| formula | symmetry | method | result | expt. |
|---|---|---|---|---|
| Sr₂RuPd₃Ga₄ | P-4m2, No. 115 | PET-OMat-S (machine-learned potential) | elastic constant C44 29.45 GPa; Poisson's ratio (Hill average) 0.349; longitudinal speed of sound in a polycrystal 3.995 km/s; transverse speed of sound in a polycrystal 1.926 km/s; elastic Debye temperature 236.4 K | - |
| Mn4HgO5 | I4/m | SevenNet-0 (machine-learned potential) | elastic constant C44 54.73 GPa; Poisson's ratio (Hill average) 0.352; longitudinal speed of sound in a polycrystal 5.159 km/s; transverse speed of sound in a polycrystal 2.462 km/s; elastic Debye temperature 357.2 K | - |
| Zr₄Mo₂C₃ | P3m1, No. 156 | PET-OMat-S (machine-learned potential) | elastic constant C44 23.99 GPa; Poisson's ratio (Hill average) 0.371; longitudinal speed of sound in a polycrystal 5.553 km/s; transverse speed of sound in a polycrystal 2.515 km/s; elastic Debye temperature 339.4 K | - |
| AcAgSO₆ | P312, No. 149 | MACE-MPA-0 (machine-learned potential) | elastic constant C44 38.39 GPa; Poisson's ratio (Hill average) 0.378; longitudinal speed of sound in a polycrystal 4.674 km/s; transverse speed of sound in a polycrystal 2.068 km/s; elastic Debye temperature 290.9 K | - |
| VNi₅Cu₂ | I4/mmm, No. 139 | MACE-MPA-0 (machine-learned potential) | elastic constant C44 121.8 GPa; Poisson's ratio (Hill average) 0.284; longitudinal speed of sound in a polycrystal 5.950 km/s; transverse speed of sound in a polycrystal 3.267 km/s; elastic Debye temperature 481.9 K | - |
| USbS | P4/nmm, No. 129 | MACE-MPA-0 (machine-learned potential) | elastic constant C44 45.65 GPa; Poisson's ratio (Hill average) 0.224 | - |
| Ru₆CoNi₃ | P4mm, No. 99 | SevenNet-l3i5 (machine-learned potential) | elastic constant C44 113.7 GPa; Poisson's ratio (Hill average) 0.343; longitudinal speed of sound in a polycrystal 5.630 km/s; transverse speed of sound in a polycrystal 2.754 km/s; elastic Debye temperature 393.1 K | - |
| Ti2Rh2GaAl | P-6m2 | MACE-MPA-0 (machine-learned potential) | elastic constant C44 16.05 GPa; Poisson's ratio (Hill average) 0.387; longitudinal speed of sound in a polycrystal 5.394 km/s; transverse speed of sound in a polycrystal 2.317 km/s; elastic Debye temperature 316.7 K | - |
| NbV₅C₃ | P31m, No. 157 | PET-OMAD-S (machine-learned potential) | elastic constant C44 57.80 GPa; Poisson's ratio (Hill average) 0.321; longitudinal speed of sound in a polycrystal 7.149 km/s; transverse speed of sound in a polycrystal 3.669 km/s; elastic Debye temperature 547.9 K | - |
| Rh₃Zn₂Sb | P-3m1, No. 164 | PET-MAD-S 1.6 (machine-learned potential) | elastic constant C44 47.98 GPa; Poisson's ratio (Hill average) 0.354; longitudinal speed of sound in a polycrystal 4.705 km/s; transverse speed of sound in a polycrystal 2.236 km/s; elastic Debye temperature 307.5 K | - |
| Ti₅Al₂C₂N | R-3m, No. 166 | PET-OMat-S (machine-learned potential) | elastic constant C44 115.8 GPa; Poisson's ratio (Hill average) 0.197; longitudinal speed of sound in a polycrystal 8.451 km/s; transverse speed of sound in a polycrystal 5.191 km/s; elastic Debye temperature 725.4 K | - |
| Cd₃Zn₃SeTe₅ | P3m1, No. 156 | PET-MAD-S 1.6 (machine-learned potential) | elastic constant C44 14.48 GPa; Poisson's ratio (Hill average) 0.319; longitudinal speed of sound in a polycrystal 3.431 km/s; transverse speed of sound in a polycrystal 1.768 km/s; elastic Debye temperature 188.1 K | - |
| RhPt4Ag3 | P3m1 | MACE-MPA-0 (machine-learned potential) | elastic constant C44 25.02 GPa; Poisson's ratio (Hill average) 0.383; longitudinal speed of sound in a polycrystal 3.664 km/s; transverse speed of sound in a polycrystal 1.599 km/s; elastic Debye temperature 212.0 K | - |
| ScSiTe₃ | P-31m, No. 162 | PET-OMAD-S+D3(BJ) (machine-learned potential) | elastic constant C44 22.23 GPa; Poisson's ratio (Hill average) 0.242 | - |
| LiNbRhTl | F-43m, No. 216 | DFT (PBEsol) | elastic constant C44 78.56 GPa; Poisson's ratio (Hill average) 0.330; longitudinal speed of sound in a polycrystal 4.598 km/s; transverse speed of sound in a polycrystal 2.314 km/s; elastic Debye temperature 308.2 K | - |
| NbMoIr₆ | P-6m2, No. 187 | PET-OMAD-S (machine-learned potential) | elastic constant C44 160.2 GPa; Poisson's ratio (Hill average) 0.276; longitudinal speed of sound in a polycrystal 5.464 km/s; transverse speed of sound in a polycrystal 3.038 km/s; elastic Debye temperature 414.1 K | - |
| Mn₂CoNi₉ | P4/mmm, No. 123 | MACE-MPA-0 (machine-learned potential) | elastic constant C44 128.3 GPa; Poisson's ratio (Hill average) 0.280; longitudinal speed of sound in a polycrystal 6.236 km/s; transverse speed of sound in a polycrystal 3.449 km/s; elastic Debye temperature 509.8 K | - |
| rock-salt ZnS | - | DFT-LDA | elastic constant C44 57.08 GPa; Poisson's ratio (Hill average) 0.284; longitudinal speed of sound in a polycrystal 5.886 km/s; transverse speed of sound in a polycrystal 3.230 km/s; elastic Debye temperature 432.1 K | ZnS (F-43m): transverse speed of sound 2.78 km/s (from the shear modulus and density); ZnS (cubic, F-43m): Poisson's ratio 0.31 (polycrystal, 293 K), Debye temperature 330 K; ZnS (phase not stated): longitudinal speed of sound 5.47 km/s |
| Ba4P2S | Fd-3m | DFT (PBEsol) | elastic constant C44 9.86 GPa; Poisson's ratio (Hill average) 0.412 | - |
| Ni2PtAl3 | P3m1 | MACE-MPA-0 (machine-learned potential) | elastic constant C44 55.17 GPa; Poisson's ratio (Hill average) 0.339; longitudinal speed of sound in a polycrystal 5.094 km/s; transverse speed of sound in a polycrystal 2.514 km/s; elastic Debye temperature 350.9 K | - |
| Y₂SeH₄ | R-3m, No. 166 | MACE-MPA-0 (machine-learned potential) | elastic constant C44 45.60 GPa; Poisson's ratio (Hill average) 0.201; longitudinal speed of sound in a polycrystal 5.564 km/s; transverse speed of sound in a polycrystal 3.405 km/s; elastic Debye temperature 479.7 K | - |
| InAl₆P₆Sb | R3m, No. 160 | PET-OMAD-S (machine-learned potential) | elastic constant C44 31.41 GPa; Poisson's ratio (Hill average) 0.296; Vickers hardness (empirical estimate) 5.286 GPa; longitudinal speed of sound in a polycrystal 6.217 km/s; transverse speed of sound in a polycrystal 3.348 km/s; elastic Debye temperature 396.0 K | - |
| CaScSeS | R3m, No. 160 | SevenNet-0 (machine-learned potential) | elastic constant C44 39.51 GPa; Poisson's ratio (Hill average) 0.294; longitudinal speed of sound in a polycrystal 5.396 km/s; transverse speed of sound in a polycrystal 2.916 km/s; elastic Debye temperature 346.9 K | - |
| RbAuF₆ | R-3m, No. 166 | PET-MAD-S 1.6 (machine-learned potential) | elastic constant C44 6.68 GPa; Poisson's ratio (Hill average) 0.275; longitudinal speed of sound in a polycrystal 2.497 km/s; transverse speed of sound in a polycrystal 1.391 km/s; elastic Debye temperature 181.3 K | - |